DFT results

compound; symmetry; case; measured; theory; remark; result
BiSbTe3; R3m; 2D form, 1 layer; -; LDA; -; orientationally averaged effective hole mass (harmonic average) 0.352 mₑ
PbBr2; Pnma; -; -; LDA; -; electron band mass 0.37 mₑ
Al5P2As3; Imm2; neutral P-on-As antisite defect (site 1 of 2), 30-atom cell; -; GGA-PBEsol; -; "average nearest-neighbor outward relaxation at the defect site -0.063 angstrom; largest atomic shift in the host crystal 0.064 angstrom"
4H-tin(IV) sulfide; -; Cl on the S site (site 2 of 2), 1 in 16; -; r²SCAN; doubtful: it includes the strain energy of another functional's geometry; energy of substitution -0.14 eV
SnPtS4; P2/m; 2D form, 1 layer; -; vdW-DF-cx; -; cleavage energy 0.39 J/m²
WSeTe; P-3m1; 2D form, 3 layers; -; HSE06@PBE; -; computed energy gap 1.08 eV
MoP2 (molybdenum diphosphide); Cmc2_1; (0 1 0) facet, 11.1 Å film; -; GGA-PBE; doubtful: it includes the strain energy of another functional's geometry; surface energy per unit area 1.27 J/m²
δ-H4NBr; -; -; H4NBr (solid, Pm-3m): formation enthalpy -270.8 kJ/mol (298 K); r²SCAN; -; formation energy -0.62 eV/atom
NiSi; -; (001) film, about 11 Å thick, with Ge for the outermost Si; -; GGA-PBE; -; electronic density of states near the Fermi level (within about 0.2 eV) 0.404 states/eV per atom
cubic perovskite cesium cadmium fluoride; -; In on the Cd site, 1 in 8; -; GGA-PBE; -; energy of substitution 0.38 eV
B2 CoAl; Pm-3m; (110) surface, 8.0 Å film; -; revPBE; doubtful: it includes the strain energy of another functional's geometry; surface energy per unit area 2.00 J/m²
Ti2CN; P4/mmm; B on the C site, 1 in 8; -; vdW-DF2; doubtful: it includes the strain energy of another functional's geometry; energy of substitution 0.91 eV
NaLi2N3O6; Imm2; -; -; r²SCAN; -; computed energy gap 2.48 eV
AlAs (aluminum arsenide); -; (1 1 0) facet, 16.2 Å film; -; GGA-PBE; -; surface energy per unit area 0.71 J/m²
L12 Pd3Pt; -; -; -; GGA-PBEsol; -; cell volume per atom 14.6 Å3/atom
Ga2TeSe; P3m1; 2D form, 1 layer; GaTe0.5Se0.5 (alloy, monoclinic, C2/m): band gap 1.8 eV (nanostructure, photoluminescence); HSE06@PBE; -; computed smallest direct gap 1.899 eV
MgCu4Sn; F-43m; -; a = 7.042 Å; r²SCAN; -; unit-cell edge length a 6.993 angstrom
Sc3Al2InN6; Pmm2; -; -; SevenNet-l3i5 (machine-learned potential); -; cell volume per atom 10.9 Å3/atom
Sr2Ca2SnGe; Pmn2_1; -; -; RPBE+D3; doubtful: it includes the strain energy of another functional's geometry; ΔH_mix relative to SrCaSn (Pnma) and SrCaGe (Pnma) 8.109 meV/atom
Si6C5Ge; Cm; S substituting for C (site 3 of 5), 1 in 15; -; r²SCAN; -; electronic density of states near the Fermi level (within about 0.4 eV) 0.116 states/eV per atom
AlN (aluminum nitride); -; (10-10) facet, 8.1 Å film; AlN (P63mc): electron affinity 1.9 eV; GGA-PBE; -; electron affinity 3.01 eV
In3GaTeSe3; P3m1; -; -; MACE-MPA-0+D3(BJ) (machine-learned potential); -; bulk modulus K 28 GPa
CdCO3 (cadmium carbonate); Pnma; -; -; mBJ; doubtful; orientationally averaged effective hole mass (harmonic average) 2.916 mₑ
CrTiZrN3; P3m1; neutral vacancy on the N sublattice (next to 3 Ti and 3 Zr), 24-atom cell, from the pure elements; -; GGA-PBE; -; formation energy 2.82 eV